Calculated properties

According to rev-vdW-DF2, Bi2IrCoO6 [P4mm] has a cell volume per atom of 12.3 Å³ per atom.
At the SevenNet-0+D3(BJ) (machine-learned potential) level, Ga4Se3S [P3m1] shows a softest optical mode frequency at q = 0 (negative if unstable) of 17.47 cm-1.
According to MACE-MPA-0 (machine-learned potential), AlScLa<sub>2</sub>O<sub>6</sub> [P-6m2, #187] has a softest optical mode frequency at q = 0 (negative if unstable) of -162.7 cm-1.
At the LAK level, FeO (iron(II) oxide) [Fm-3m, #225] shows an electronic DOS in a window of about ±0.2 eV centered on the Fermi energy of 0.606 states/eV per atom, a mean Fermi velocity ⟨v<sub>F</sub>⟩ of 3.276 10⁵ m/s, a spin polarization ratio near the Fermi energy of -99.71 % and a highest spin magnetic moment among all atomic sites of 3.703 μB. In experiments on FeO (Fm-3m), the ordered moment is 4.03 μB (for Fe, for the composition Fe₀.₉₉O, at 8 K, by neutron diffraction, on a powder).
According to DFT (PBEsol), Ag<sub>2</sub>BaAs<sub>2</sub> [I4/mmm, #139] (at 20 gigapascals) has an electronic DOS in a window of about ±0.2 eV centered on the Fermi energy of 0.392 states/eV per atom.
According to DFT (PBE), HgPbSSe [R3m, #160] has a ΔE<sub>f</sub> of -0.25 eV atom⁻¹.
According to PBE+D3(BJ), W2S3Se [Pm] has a ΔE<sub>f</sub> of -0.86 eV atom⁻¹.
According to PET-MAD-S 1.6 (machine-learned potential), NbNaS<sub>2</sub> [P6<sub>3</sub>/mmc, #194] (-1.2% biaxial strain parallel to (10-10)) has a cell volume per atom of 17.6 Å³ per atom. When unstrained NbNaS2 (P63/mmc) is measured, the volume is 17.81 Å³/atom (diffraction).